{"formula": "half-Heusler ScAuSn", "sg": "#216", "xc": "r²SCAN", "volume [Å³/atom]": 22.6, "observed": "volume = 22.04 Å³/atom (diffraction)"}
{"formula": "alpha′-Ag3In", "sg": "Pm-3m", "case": "-1% biaxial strain in the (001) plane", "xc": "r²SCAN", "remark": "doubtful: the k-mesh, or the interpolation on it, may be too coarse", "volume [Å³/atom]": 18.4, "observed": "unstrained Ag3In (Pm-3m): volume = 17.79 Å³/atom (diffraction)"}
{"formula": "YB₆", "sg": "#221", "case": "(001)-plane biaxial strain: +1.5%", "xc": "r²SCAN", "volume [Å³/atom]": 10.0}
{"formula": "Hf₂CN", "sg": "#164", "xc": "SevenNet-0 (machine-learned potential)", "volume [Å³/atom]": 12.1}
{"formula": "hexagonal ReB2", "sg": "P63/mmc", "case": "at 12 GPa", "xc": "GGA-PBE", "volume [Å³/atom]": 8.9, "observed": "ReB2 (P63/mmc) at ambient pressure: volume = 9.08 Å³/atom (diffraction)"}
{"formula": "theta-TaN", "sg": "#187", "xc": "r²SCAN", "volume [Å³/atom]": 10.8, "observed": "volume = 10.78 Å³/atom (diffraction)"}
{"formula": "TiMo", "sg": "#65", "xc": "DFT-LDA", "volume [Å³/atom]": 15.1}
{"formula": "half-Heusler TiPdGe", "xc": "GGA-PBEsol", "volume [Å³/atom]": 17.0, "observed": "TiPdGe (P-62m): volume = 15.52 Å³/atom (293 K, diffraction)"}
{"formula": "L11 NiCu", "sg": "R-3m", "xc": "r²SCAN", "volume [Å³/atom]": 10.8}
{"formula": "vacancy-ordered double perovskite Cs₂PtI₆", "xc": "GGA-PBEsol", "volume [Å³/atom]": 39.9, "observed": "volume = 40.73 Å³/atom (diffraction)"}
{"formula": "VMoN₂", "sg": "#187", "xc": "r²SCAN", "volume [Å³/atom]": 9.3}
{"formula": "TiCu₂Al", "sg": "#99", "xc": "PET-OMAD-S (machine-learned potential)", "volume [Å³/atom]": 13.4, "observed": "TiCu2Al (Fm-3m): volume = 13.66 Å³/atom (diffraction)"}
{"formula": "IrO2", "sg": "P42/mnm", "case": "-1.2% biaxial strain in the (001) plane", "xc": "BLYP", "volume [Å³/atom]": 11.2, "observed": "unstrained IrO2 (P42/mnm): volume = 10.68 Å³/atom (diffraction)"}
{"formula": "antifluorite Li₂Se", "case": "under uniaxial strain of -1.6% in the [001] direction", "xc": "PET-OMAD-S (machine-learned potential)", "volume [Å³/atom]": 17.4, "observed": "unstrained Li2Se (Fm-3m): volume = 18.05 Å³/atom (diffraction)"}
{"formula": "cubic Laves phase Pt₂La", "xc": "GGA-PBE", "volume [Å³/atom]": 20.1, "observed": "volume = 19.63 Å³/atom (diffraction)"}
{"formula": "ordered Sn₀.₅Si₀.₅O₂", "sg": "#65", "xc": "rigid-ion Morse (force field)", "volume [Å³/atom]": 10.1}